Calculated properties

DFT-HSE06 gives InSe2 (C2/m) a computed minimum direct band gap of 1.20 eV. DFT-HSE06 predicts that orthorhombic lead titanium oxide PbTi2O5 (Pmmn) has a computed minimum direct band gap of 3.98 eV and a computed band gap with SOC of 3.74 eV. DFT-HSE06 gives orthorhombic CdCu2SiSe4 (Pmn21) a computed minimum direct band gap of 1.62 eV. DFT-HSE06 predicts that hexagonal WSm3O6Cl3 (P63/m) (remark: 4f levels left out) has a computed minimum direct band gap of 4.35 eV and a computed band gap with SOC of 4.31 eV. DFT-HSE06 gives monoclinic rubidium scandium tin oxide RbScSnO4 (C2/m) a computed minimum direct band gap of 4.66 eV, a calculated density of 4.42 g cm⁻³ and a formation energy with respect to competing phases of -3 meV per atom. DFT-HSE06 gives SrSi6N8 (Imm2) a computed minimum direct band gap of 4.89 eV, a computed band gap with SOC of 4.47 eV, a calculated density of 3.48 g cm⁻³ and a formation energy with respect to competing phases of -4 meV per atom. In experiments on SrSi6N8 (Imm2), the band gap is 3.6 eV (powder, diffuse reflectance edge). DFT-HSE06 gives rhombohedral copper tantalum oxide CuTaO3 (R-3c) a computed minimum direct band gap of 2.25 eV, a computed band gap with SOC of 2.16 eV, a calculated density of 8.79 g cm⁻³ and a formation energy with respect to competing phases of 73 meV per atom. Experiment gives CuTaO3 (R-3c) a band gap of 2.23 eV (powder, diffuse reflectance). DFT-HSE06 gives monoclinic barium gallium oxide Ba4Ga2O7 (P21/c) a computed minimum direct band gap of 4.97 eV, a calculated density of 5.76 g cm⁻³ and a formation energy with respect to competing phases of -29 meV per atom. r2SCAN0 gives tetragonal strontium oxyorthosilicate (Sr3SiO5) (I4/mcm) a computed minimum direct band gap of 6.86 eV, a calculated density of 4.90 g cm⁻³ and a formation energy with respect to competing phases of 10 meV per atom. DFT-HSE06 gives orthorhombic magnesium selenite (MgSeO3) (Pnma) a computed minimum direct band gap of 5.93 eV. DFT-HSE06 gives orthorhombic silver bismuth sulfide AgBiS (Pnma) a computed minimum direct band gap of 0.61 eV. HSE06+D3 predicts that orthorhombic CuAsS2 (Pnma) has a computed minimum direct band gap of 1.45 eV, a calculated density of 4.66 g cm⁻³ and a formation energy with respect to competing phases of 18 meV per atom. DFT-HSE06 predicts that wurtzite magnesium monosulfide has a computed minimum direct band gap of 4.57 eV. DFT-HSE06 predicts that monoclinic ZnCu2SiTe3S (Cm) has a computed minimum direct band gap of 1.30 eV. DFT-HSE06 predicts that orthorhombic lead bismuth oxide PbBi2O5 (Pnma) has a computed minimum direct band gap of 2.22 eV and a computed band gap with SOC of 1.85 eV. DFT-HSE06 predicts that Sc6IrO12 (R-3) has a computed minimum direct band gap of 2.13 eV and a computed band gap with SOC of 1.94 eV. DFT-HSE06 predicts that orthorhombic potassium zinc selenide K2Zn3Se4 (Ibam) has a computed minimum direct band gap of 3.08 eV. Experimentally, K2Zn3Se4 (P2/c) has a band gap of 3.0 eV (powder, diffuse reflectance). DFT-HSE06 predicts that monoclinic Al2GaNa4Si3O12I (Cc) has a computed minimum direct band gap of 5.31 eV. DFT-HSE06 predicts that monoclinic WScMgNaO6 (P21) has a computed minimum direct band gap of 5.16 eV. DFT-HSE06 predicts that wurtzite-stannite HgAg2GeS4 has a computed minimum direct band gap of 1.35 eV, a computed band gap with SOC of 1.34 eV, a calculated density of 5.48 g cm⁻³ and a formation energy with respect to competing phases of -12 meV per atom. Experiment gives HgAg2GeS4 (orthorhombic) a density of 5.629 g/cm³ (X-ray density). DFT-HSE06 predicts that BaCuScTe3 (Cmcm) has a computed minimum direct band gap of 1.26 eV. DFT-HSE06 predicts that orthorhombic lithium indium fluoride LiInF4 (Pbcn) has a computed minimum direct band gap of 6.64 eV, a computed band gap with SOC of 6.64 eV, a calculated density of 4.65 g cm⁻³ and a formation energy with respect to competing phases of -7 meV per atom. DFT-HSE06 predicts that tetragonal In2CuAsSe2 (I-4m2) has a computed minimum direct band gap of 0.52 eV. r2SCANh gives tetragonal HgCuAgGeTe4 (I-4) a computed minimum direct band gap of 0.27 eV and a calculated density of 6.56 g cm⁻³. B3LYP gives tetragonal ordered Mg0.5Cd0.25Zn0.25O (I-42m) a computed minimum direct band gap of 3.32 eV, a computed band gap with SOC of 3.32 eV, a calculated density of 4.60 g cm⁻³ and a formation energy with respect to competing phases of 42 meV per atom. DFT-HSE06 gives orthorhombic AlZnSbTe (Pca21) a computed minimum direct band gap of 2.00 eV. DFT-HSE06 gives orthorhombic AlCuSeS (I212121) a computed minimum direct band gap of 2.64 eV. DFT-HSE06 predicts that K2Pd3S4 (Fddd) has a computed minimum direct band gap of 2.26 eV. DFT-HSE06 predicts that tetragonal silver iron tin selenide Ag2FeSnSe4 (I-42m) has a computed minimum direct band gap of 1.14 eV. DFT-HSE06 gives monoclinic SnHgAg2Se3S (Cm) a computed minimum direct band gap of 0.60 eV. DFT-HSE06 predicts that half-Heusler RuNbSb has a computed minimum direct band gap of 2.32 eV. DFT-HSE06 predicts that monoclinic Cs2SiSe2S (C2/m) has a computed minimum direct band gap of 3.69 eV and a computed band gap with SOC of 3.60 eV.